DFT results

Task: estimate the DFT (PBE) result for a carbon atom occupying a nitrogen lattice site (CN) (next to 4 Ga) in AlGa₂N₃ (P3m1, no. 156) (biaxially strained by +4.5% in the (0001) plane ({111} in cubic notation), substituted fraction 1/12) (remark: doubtful: the moment doesn't fit the electron count, so bands are partly filled on this k-mesh).
Answer: net spin moment of the cell 0.516 μB and largest spin moment on one atom 0.077 μB

Task: estimate the HSE06@PBE result for a (0001)-oriented hexagonal GeO₂ surface (5.8-Å-thick slab).
Answer: computed band gap 3.8 eV
Experiment gives bulk GeO2 (hexagonal, quartz type, P3121) a band gap of 6.6 eV.

Q: What does PBE+D3(BJ) give for Sb2SeTe2 (R3m)?
A: The volume is 30 Å³ per atom.
Experimentally, Sb2SeTe2 (R-3m) has a volume of 30.32 Å³/atom (302 K, diffraction).

Task: estimate the PBE+D3(BJ) result for a chlorine atom occupying a sulfur lattice site (ClS) (site 4 of 4) in ReMo₃S₈ (Pmm2, no. 25) (1/16 substitution) (remark: doubtful).
Answer: density of states within about 0.4 eV of the Fermi level 0.355 states/eV per atom

Q: What does DFT (PBEsol) give for the (0001) surface of AlGaO3 (R-3) (17.7 Å film)?
A: The surface energy is 1.1 J/m².

Task: estimate the rVV10 result for a free-standing 2D crystal of ordered InSe₀.₅S₀.₅ (R3m, no. 160) (1-layer).
Answer: mean electron effective mass 0.20 electron masses

Q: What does AM05 give for HfSiSn₂O₈ (Immm, no. 71) (remark: doubtful: it includes the strain energy of another functional's geometry)?
A: The energy of mixing from HfSnO4 and SiSnO4 in the Cmmm structure is 34.89 meV/atom.

Q: What does DFT (PBEsol) give for a tantalum atom occupying a hafnium lattice site (TaHf) in a sheet of HfWSTe₃ (doped with 16.7% tantalum)?
A: The density of states within about 0.4 eV of the Fermi level is 0.521 states/eV per atom.

Task: estimate the Stillinger-Weber (force field) result for ordered ZnS₀.₆Te₀.₄ (C2, no. 5).
Answer: shear modulus (Hill average) 34.70 GPa and Young's modulus (Hill average) 92.05 GPa

Task: estimate the PET-OMAD-S (machine-learned potential) result for the (110) surface of HfTiN2 (P4/mmm) (4.4 Å film).
Answer: surface energy 1.4 J/m²

Q: What does rev-vdW-DF2 give for a free-standing 2D crystal of SnCuO₂ (P4mm, no. 99) (2 ML) (remark: doubtful)?
A: The work function is 5.4 eV.

Task: estimate the SevenNet-l3i5 (machine-learned potential) result for double perovskite InAgCs₂Br₆.
Answer: volume 35 Å³ per atom